First-principles data

formula & symmetry & system & theory & calculated band gap [eV] & measured \\
\hline
Bi2Pb5O2 & P4/mmm, #123 & on the lattice of Ba5Bi2O2 & SCAN & 0.00 & - \\
B2Al5As4Sb3 & R3m, #160 & - & OFR2 & 0.00 & - \\
PdLa4O7 & C2/m, #12 & +0.5% uniaxial strain along [001] & HSE06 & 2.22 & - \\
RbMgP & P4/nmm & - & HSE06 & 2.29 & - \\
Ni2Ge2TeSe & P21, #4 & on the lattice of Pt2Ge2TeSe & HSE06 & 0.00 & - \\
AgCuBr6 & P312 & - & HSE12s & 0.00 & - \\
Ni2CrAl3O8 & R-3m & - & HSE06 & 3.64 & - \\
GaCuZn2Se4 & Amm2, #38 & - & HSE06 & 0.19 & - \\
ZnYSbO & P4/nmm, #129 & - & MN15 & 2.03 & - \\
LaIrPd & Imma & - & HSE06 & 0.00 & - \\
Ag2Zn5Al & I4/mmm & started as I4/mmm & r2SCAN-L & 0.00 & - \\
AgInGeS4 & I-4 & - & GGA-PBEsol & 1.53 & - \\
Au & Fm-3m & -2.4% uniaxial strain along [110] & HSEsol & 0.00 & unstrained Au (Fm-3m): band gap = 0 eV (a metal, no gap) \\
PtZrS3Se & Cm, #8 & on the lattice of ZrSnS3Se & HSE06+D3(BJ) & 1.12 & - \\
MoW3Nb & Fmm2, #42 & at 2 GPa & GGA-PBEsol & 0.00 & - \\
In2BAl2N5 & I-4m2, #119 & - & r2SCAN+rVV10 & 1.39 & - \\
HfZrSeTe5 & Pm & - & HSE06+D3(BJ) & 0.00 & - \\
Al7PSb6 & I-4m2 & - & r²SCAN & 1.16 & - \\
HfSiO4 & I41/amd & +1% uniaxial strain along [001] & HSE06 & 7.22 & unstrained HfSiO4 (amorphous): band gap = 6.0 eV \\
LaLuO3 & P3m1 & - & HSE06 & 5.66 & LaLuO3 (perovskite, Pnma): optical gap = 5.6 eV \\
GeCl3F3Si & C2/m, #12 & - & HSE06+D3 & 6.41 & - \\
HgLiSeH & R-3m, #166 & - & HSE06 & 1.81 & - \\
Sn5Ge10Pb & P3m1, #156 & +2% biaxial strain in the (0001) plane & HSE06 & 0.00 & - \\
Ca2MgAg4Cd3 & P-4m2 & - & HSE06 & 0.00 & - \\
C6Br6 & P21/c & - & HSE06+D3(BJ) & 3.35 & - \\
HfZrAg8 & C2/m & +3.6% uniaxial strain along [100], other dimensions held & EV93 & 0.00 & - \\
Sn6SiO8 & F-43m & - & GGA-PBEsol & 1.30 & - \\
Al4PAsSb2 & Cm, #8 & - & RS-DDH & 1.42 & - \\
PbGe8Si3 & P3m1 & - & HSE06 & 0.00 & - \\
BiSrO3 & P21/c, #14 & - & r2SCAN-L & 0.56 & - \\
α-carbon monoxide & - & - & r2SCAN+D3(BJ) & 6.44 & - \\
Ru2FeCrTa2 & C2/m, #12 & +4.5% uniaxial strain along [100] & GGA-PBEsol & 0.00 & - \\